First-principles data

Calculations on garnet phosphor {Ca6Y6}[Al4Hf4](Al10Si2)O48 activated with cerium with ΔSCF with PBEsol yield an emission energy of 2.665 eV.
With DFT (r2SCAN), we obtain for Ga10ScLu5O24 (space group No. 5) a theoretical band gap of 3.56 eV.
Calculations on F/H co-terminated diamond (111) (66.7% F, 33.3% H, ε = −2%) with LDA (remark: counted from the hydrogen-terminated face) yield an added surface stress of -0.946 N/m.
Calculations on Ru2LaP2 (space group No. 139) with DFT (r2SCAN) yield a net magnetic moment of 0.00 μB/atom.
With r2SCAN+rVV10, we obtain for the (100) surface plane of InMgF3 (space group No. 221) an ionization energy of 5.50 eV.
With DFT (r2SCAN), we obtain for cubic perovskite HgRbF3 (space group No. 221) a formation energy of -2.16 eV/atom.
Calculations on NaAs4O6Cl (space group No. 191) with vdW-DF3-opt2 yield a formation energy of -1.37 eV/atom.
With r2SCAN+rVV10, we obtain for BiCe2N2 (space group No. 139) a density of 8.07 g/cm³, a cohesive energy of 5.67 eV/atom and a states at Fermi level of 0.216 per eV per atom.
With DFT (r2SCAN), we obtain for delafossite AgLuO2 (space group R-3m) a formation energy of -2.47 eV/atom.
Calculations on WHoSiB2 (space group No. 11) with DFT (r2SCAN) yield a formation energy of -0.58 eV/atom.
As measured, VScO4 (I41/amd) has a volume of 11.79 Å³/atom (296 K, diffraction). With r2SCAN+rVV10, we obtain for zircon VScO4 a volume of 11.6 Å³/atom.
With DFT (r2SCAN), we obtain for the (103) surface plane of OsCaSi3 (space group No. 107) a surface energy of 1.46 J/m2.